Computed values

Al2Mo3TaTi4 (P4mm, no. 99) was studied in hybrid DFT (HSE06) (remark: doubtful: it includes the strain energy of another functional's geometry), where its energy of formation equals -0.3 eV/atom. KPN2 (Fd-3m) was studied in rVV10, where its energy of formation equals -0.5 eV/atom. Within rev-vdW-DF2, Cu2VTe2S2 (Cmm2) is found to have an energy of formation of -0.4 eV/atom. When TiB2 (P6/mmm) is measured, the formation enthalpy is -71 kcal/mol (C32, hexagonal). Within DFT-PBEsol, AlB2-type titanium diboride (P6/mmm, no. 191) is found to have an energy of formation of -1.1 eV/atom. In the lab, FeSi (P213) shows a formation enthalpy of -19.2 kcal/mol (298 K, listed as formation energy). Within DFT (r2SCAN), iron monosilicide (P6/mmm, no. 191) is found to have an energy of formation of -0.1 eV/atom. ScY3C2Se2 (P3m1, no. 156) was studied in rMS-RPBEl (remark: doubtful: it includes the strain energy of another functional's geometry), where its energy of formation equals -1.2 eV/atom. WV2HfO10 (P4, no. 75) was studied in r2SCAN+rVV10, where its energy of formation equals -2.7 eV/atom. FrCs3At4 (Im-3m) was studied in r2SCAN+D3(BJ)-ATM, where its energy of formation equals -1.8 eV/atom. Tl4Rb3KS4 (P3m1, no. 156) was studied in DFT (r2SCAN), where its energy of formation equals -0.9 eV/atom. V2Sc2O7 (C2/m, no. 12) was studied in hybrid DFT (HSE06), where its energy of formation equals -3.1 eV/atom. Within r2SCAN+rVV10, Sn3Se2Te (C2/c, no. 15) is found to have an energy of formation of -0.4 eV/atom. In2PdY3 (P-3m1, no. 164) was studied in PET-OMAD-S (machine-learned potential), where its energy of formation equals -0.6 eV/atom. Au3CuI4 (P-43m, no. 215) was studied in PET-OMAD-S+D3(BJ) (machine-learned potential), where its energy of formation equals -0.1 eV/atom. Within hybrid DFT (HSE06), TiHfAl4O10 (Amm2, no. 38) is found to have an energy of formation of -3.2 eV/atom. dimanganese phosphide (P4/nmm, no. 129) was studied in PET-OMat-S (machine-learned potential) (remark: not the ground state), where its energy of formation equals -0.5 eV/atom. In experiments on BaZrO3 (Pm-3m), the formation enthalpy is -1780 kJ/mol, or -3.689 eV/atom (298 K, Barin's thermochemical tables). barium zirconate (P6_3/mmc, no. 194) was studied in r2SCAN+rVV10, where its energy of formation equals -3.6 eV/atom.